[PET-MAD-S 1.6 (machine-learned potential)] Cd3Zn2Sn (P4/mmm): volume = 20.1 Å³/atom
[r²SCAN] Ga2Al3PAs4 (Imm2), at 2 GPa: volume = 21.8 Å³/atom
[PBEsol] ordered PbS0.6Te0.4 (C2/m): volume = 28.6 Å³/atom
[PBEsol] Pd2AuSn2 (P-3m1): volume = 19.4 Å³/atom
[MS2] Ag3BiSe4 (P-43m): volume = 27.8 Å³/atom
[HSE06] Ge2SiC (R3m): volume = 16.5 Å³/atom
[r2SCAN+SOC] GaIn3As3Sb (Pm): volume = 28.6 Å³/atom
[r2SCAN+rVV10] LiPS (P2_1/m): volume = 18.5 Å³/atom
[PBEsol] NbTa2AsP2 (Amm2), -3% uniaxial strain along [001]: volume = 15.8 Å³/atom
[HSEsol] SrCaNb2B8 (Immm): volume = 10.6 Å³/atom
[WC] Sr2LiAsO (P4/mmm): volume = 20.9 Å³/atom
[CHGNet 0.3.0 (machine-learned potential)] Al3In2As3P2 (Imm2): volume = 24.6 Å³/atom
[r²SCAN] LiMoOsAl (F-43m): volume = 13.8 Å³/atom
[HSE06+D3] CdI2-type silicon(IV) sulfide, +1.5% biaxial strain in the (0001) plane: volume = 18.7 Å³/atom; vs experiment: unstrained SiS2 (I-42d): volume 21.34 Å³/atom (diffraction)
[LDA] scandium sesquisulfide (Sc2S3) (Immm): volume = 20.0 Å³/atom
[OFR2] ULi3O4 (I4/mmm), +3% uniaxial strain along [100]: volume = 10.4 Å³/atom
[HISS] ordered In0.8Al0.2P (R3m): volume = 24.2 Å³/atom
[r²SCAN] CuLaO (P4/nmm): volume = 19.9 Å³/atom
[PET-OMAD-S (machine-learned potential)] Mg6Se5S (P-62m): volume = 19.8 Å³/atom
[PBEsol] Zn3Ni2Sr (P6/mmm): volume = 16.0 Å³/atom
[LDA] TaNbAs2 (Imm2): volume = 16.8 Å³/atom
[SCAN] AlCuNiTi (F-43m), at 8 GPa: volume = 12.2 Å³/atom
[HSE06] CuIn3P2S2 (P-4m2): volume = 23.6 Å³/atom
[PBEsol] Al2GaP3 (Imm2), +3% biaxial strain in the (001) plane: volume = 20.9 Å³/atom